Computed values

We ran DFT-PBEsol on Hf2Ge [I4/mcm, tetragonal] ((001) in-plane biaxial strain of +2.4%) (remark: doubtful) and found that its electrical resistivity at 300 K is 28.8 uOhm cm. When unstrained Hf2Ge (I4/mcm) is measured, the resistivity is 40 μΩ cm (polycrystal, 293 K, four-probe).